At the r²SCAN+rVV10, quasi-harmonic to first order level, antiperovskite La3InO (Pm-3m) shows an average linear CTE at 300 K (r2SCAN) of 9.9 ppm/°C, a mean linear CTE (300–1000 K, r2SCAN) of 10.5 ppm/°C, a mode-averaged Grüneisen parameter at 300 K calculated with the r²SCAN functional of 1.37 and a r2SCAN thermal pressure coefficient at 300 K of 2.11 MPa/K.
According to r²SCAN, quasi-harmonic to first order, CGaNb2 MAX phase (#194) has an average linear CTE at 300 K (r2SCAN) of 6.9 ppm/°C, a mean linear CTE (300–1000 K, r2SCAN) of 7.7 ppm/°C, a mode-averaged Grüneisen parameter at 300 K calculated with the r²SCAN functional of 1.58 and a r2SCAN thermal pressure coefficient at 300 K of 3.79 MPa/K.
At the r²SCAN, quasi-harmonic to first order level, α-PbO2-type O2Sn shows an average linear CTE at 300 K (r2SCAN) of 4.0 ppm/°C, a mean linear CTE (300–1000 K, r2SCAN) of 5.4 ppm/°C, a mode-averaged Grüneisen parameter at 300 K calculated with the r²SCAN functional of 0.92 and a r2SCAN thermal pressure coefficient at 300 K of 2.37 MPa/K. Measurements on O2Sn (phase not stated) find a linear thermal expansion coefficient of 4 10⁻⁶/K (approximate, below 300 C). Measurements on O2Sn (rutile, P42/mnm) find a Grüneisen parameter of 0.892 (298 K, thermodynamic, from measured expansion, bulk modulus and heat capacity).
At the r²SCAN, quasi-harmonic to first order level, MgZnO2 (P3m1) shows an average linear CTE at 300 K (r2SCAN) of 4.5 ppm/°C, a mean linear CTE (300–1000 K, r2SCAN) of 6.3 ppm/°C, a mode-averaged Grüneisen parameter at 300 K calculated with the r²SCAN functional of 0.66 and a r2SCAN thermal pressure coefficient at 300 K of 1.77 MPa/K.
At the r²SCAN, quasi-harmonic to first order level, InReZr2 (#123) shows an average linear CTE at 300 K (r2SCAN) of 8.7 ppm/°C, a mode-averaged Grüneisen parameter at 300 K calculated with the r²SCAN functional of 1.69, a r2SCAN thermal pressure coefficient at 300 K of 3.37 MPa/K, an axial thermal expansivity along a at T = 300 K from r²SCAN of 2.3 ppm/°C, an αb (300 K, r2SCAN) of 2.3 ppm/°C and an axial thermal expansivity (1/c)(dc/dT) at 300 K from the r2SCAN meta-GGA of 21.6 ppm/°C.
According to r²SCAN, quasi-harmonic to first order, lakargiite (CaO3Zr) has an average linear CTE at 300 K (r2SCAN) of 8.6 ppm/°C, a mean linear CTE (300–1000 K, r2SCAN) of 9.8 ppm/°C, a mode-averaged Grüneisen parameter at 300 K calculated with the r²SCAN functional of 1.59 and a r2SCAN thermal pressure coefficient at 300 K of 4.10 MPa/K. As measured, it has a linear thermal expansion coefficient of 10.5 10⁻⁶/K (mean over a temperature range).
According to r²SCAN, quasi-harmonic to first order, C2NbZr (#166) has an average linear CTE at 300 K (r2SCAN) of 6.2 ppm/°C, a mean linear CTE (300–1000 K, r2SCAN) of 7.3 ppm/°C, a mode-averaged Grüneisen parameter at 300 K calculated with the r²SCAN functional of 1.89 and a r2SCAN thermal pressure coefficient at 300 K of 4.90 MPa/K.
At the r²SCAN, quasi-harmonic to first order level, Ir3Si2 (#164) shows an average linear CTE at 300 K (r2SCAN) of 7.2 ppm/°C, a mean linear CTE (300–1000 K, r2SCAN) of 7.7 ppm/°C, a mode-averaged Grüneisen parameter at 300 K calculated with the r²SCAN functional of 2.08 and a r2SCAN thermal pressure coefficient at 300 K of 5.45 MPa/K. Experimentally, Ir3Si2 (P63/mmc) has a linear thermal expansion coefficient of 8.33 10⁻⁶/K (powder, 298 to 1373 K, high-temperature X-ray diffraction).
At the r²SCAN, quasi-harmonic to first order level, AlSiZr2 (#38) shows an average linear CTE at 300 K (r2SCAN) of 7.3 ppm/°C, a mean linear CTE (300–1000 K, r2SCAN) of 8.0 ppm/°C, a mode-averaged Grüneisen parameter at 300 K calculated with the r²SCAN functional of 1.39, a r2SCAN thermal pressure coefficient at 300 K of 2.75 MPa/K, an axial thermal expansivity along a at T = 300 K from r²SCAN of 6.4 ppm/°C and an αb (300 K, r2SCAN) of 7.2 ppm/°C.
At the r²SCAN, quasi-harmonic to first order level, olivine-type GeHoNaO4 shows an average linear CTE at 300 K (r2SCAN) of 8.5 ppm/°C, a mean linear CTE (300–1000 K, r2SCAN) of 9.8 ppm/°C, a mode-averaged Grüneisen parameter at 300 K calculated with the r²SCAN functional of 1.06 and a r2SCAN thermal pressure coefficient at 300 K of 2.48 MPa/K.
According to r²SCAN, quasi-harmonic to first order, Al2GeSc (#139) has an average linear CTE at 300 K (r2SCAN) of 14.5 ppm/°C, a mean linear CTE (300–1000 K, r2SCAN) of 15.4 ppm/°C, a mode-averaged Grüneisen parameter at 300 K calculated with the r²SCAN functional of 1.77 and a r2SCAN thermal pressure coefficient at 300 K of 3.88 MPa/K.
According to r²SCAN, quasi-harmonic to first order, 9R-BaMnO3 (#166) has an average linear CTE at 300 K (r2SCAN) of 10.8 ppm/°C, a mean linear CTE (300–1000 K, r2SCAN) of 12.2 ppm/°C, a mode-averaged Grüneisen parameter at 300 K calculated with the r²SCAN functional of 1.51 and a r2SCAN thermal pressure coefficient at 300 K of 3.79 MPa/K.